First-principles data

| Compound | Symmetry | Theory | B0 [GPa] | lab value |
|---|---|---|---|---|
| TiOCl | #59 | r²SCAN+D4 | 37 | bulk modulus = 31 GPa (orthorhombic layered oxyhalide, ambient-pressure phase, 300 K, synchrotron x-ray powder diffraction) |